DFT results

With r2SCAN+DMFT at 600 K with a fixed double counting, we obtain for MnTi7HfB18 [P6mm, no. 183] a share of the density of states projected onto magnetic ions at the poorer gap edge in dynamical mean-field theory (0 if there is no gap or a wide band sets it) of 0.00 %.
Calculations on YNiBi [P4/nmm] with the RPA on formation and cohesion (on r2SCAN's orbitals) yield a RPA cohesive energy of 4.34 eV per atom and an E_f (RPA) of -0.66 eV per atom.
Calculations on the (03-2) surface of Rb6PbMgSc4S12 [P-1] with r2SCAN meta-GGA yield a surface energy γ of 0.27 J m⁻².
Calculations on CuAg2SbO4 [Cm, no. 8] with r2SCAN+rVV10 yield a volume of 13.1 Å3/atom.
With r2SCAN meta-GGA, we obtain for TcTiO4(100) surface [I41md, no. 109] a surface energy γ of 0.98 J m⁻².
With r2SCAN+rVV10, we obtain for Hf2PS2 [P63/mmc, no. 194] a net spin moment of 0.00 μB/atom.
Calculations on In2Ge2S3 [P-3m1] with r2SCAN+rVV10 yield a computed direct band gap of 0.46 eV.
With G0W0@r2SCAN, we obtain for lithium hexafluoroaluminate (Li3AlF6) [R3, no. 146] a minimum vertical band gap from one-shot GW with spin-orbit coupling of 14.37 eV and a computed G0W0+SOC direct–fundamental gap difference of 0.04 eV.
With r2SCAN+rVV10, we obtain for Sn2Pd2S15 [P1, no. 1] a heat of formation of -0.24 eV per atom.
Calculations on Ti2GeWN6 [Pc, no. 7] with r2SCAN meta-GGA yield a volume of 12.4 Å3/atom.
Calculations on MnHfGe [Pnma, no. 62] with r2SCAN meta-GGA yield a net spin moment of 0.00 μB/atom.
With rev-vdW-DF2, we obtain for K7Ba2Ta3Se15 [P21] a volume of 27.5 Å3/atom.
With r2SCAN meta-GGA, we obtain for CaNi5N4 [Pmm2] a net spin moment of 0.14 μB/atom.
Calculations on TeF2 [Pnn2, no. 34] with r2SCAN+rVV10 yield a heat of formation of -1.50 eV per atom.
With DFT (PBEsol), we obtain for Li2VMo3N6 [Cm] a largest local moment of 0.77 μB, a magnetization of 0.11 T, a magnitude of the spin polarization at the Fermi level of 98 % and an E(lowest non-FM order) − E(FM) of 15 meV per magnetic atom.
With r2SCAN+rVV10, we obtain for IrBiYSe5 [C2/m, no. 12] a density ρ of 7.77 g/cm³, an energy above the convex hull of competing phases of 46 meV/atom and a crystal binding energy relative to isolated atoms of 4.43 eV per atom.
With r2SCAN+rVV10, we obtain for ZnFeAl2Te6 [P1] a computed bandgap energy of 0.83 eV.
Calculations on Zn2AgTlO4(10-17) surface [R-3m, no. 166] with r2SCAN meta-GGA yield a surface energy γ of 0.82 J m⁻².
With r2SCAN+rVV10, we obtain for ZrInCuTe4 [P4122, no. 91] a net spin moment of 0.00 μB/atom.
Calculations on Ni4CuO5(310) surface [I4/m, no. 87] with r2SCAN+U yield a surface energy γ of 0.90 J m⁻².
With r2SCAN meta-GGA, we obtain for Tc2PrSrO5N [I222, no. 23] a heat of formation of -2.24 eV per atom.
Calculations on AuAgCF6 [P63mc, no. 186] with r2SCAN+rVV10 yield a density ρ of 5.10 g/cm³, an energy above the convex hull of competing phases of 207 meV/atom and a crystal binding energy relative to isolated atoms of 3.61 eV per atom.
With r2SCAN+rVV10, we obtain for sodium fluoroborate (NaBF4) [P4/nmm, no. 129] a net spin moment of 0.00 μB/atom.
Calculations on V6Al2Mg19O28 [R3, no. 146] with r2SCAN+U yield a density ρ of 4.01 g/cm³ and an energy above the convex hull of competing phases of 47 meV/atom.
With r2SCAN meta-GGA, we obtain for RuTlO4 [P21/c, no. 14] a net spin moment of 0.00 μB/atom.
Calculations on bismuth(III) selenide (Bi2Se3) [C2/m, no. 12] with r2SCAN+rVV10 yield a heat of formation of -0.38 eV per atom. When Bi2Se3 (R-3m) is measured, the formation enthalpy is -139.6 kJ/mol (powder, 298 K, EMF of concentration cells).
Calculations on Al4Si13O32 [P1, no. 1] with r2SCAN meta-GGA yield a volume of 13.9 Å3/atom.
With r2SCAN meta-GGA, we obtain for Sc2Fe [P-1] a heat of formation of 0.03 eV per atom.
Calculations on zircon-type ZrSiO4 with AFQMC on cohesion (with the RPA's size correction) yield a cohesive energy from auxiliary-field quantum Monte Carlo of 7.12 eV per atom and a relative correlation contribution to the cohesive energy of 30 %.
With r2SCAN+rVV10, we obtain for Fe5S8 [P2, no. 3] a computed bandgap energy of 0.00 eV.
With r2SCAN meta-GGA, we obtain for Y2Si5 [Cm, no. 8] a density ρ of 3.79 g/cm³, an energy above the convex hull of competing phases of 86 meV/atom, a crystal binding energy relative to isolated atoms of 4.98 eV per atom and a N(E_F) of 0.34 per eV per atom.
With r2SCAN+DMFT at 600 K with a fixed double counting, paramagnetic, we obtain for manganese disulfide (MnS2) [P21/m, no. 11] (double counting: fixed, bands: r2scan, kelvin: 600) a DMFT spectral gap in the paramagnetic state of 0.0 eV, a maximum persistent local magnetic moment along one axis in the paramagnetic state (DMFT) of 1.40 μB and a max. local √⟨m_z²⟩ (DMFT) of 2.27 μB. When MnS2 (Pa-3) is measured, the band gap is 2.0 eV (approximate value quoted from Zhou et al.).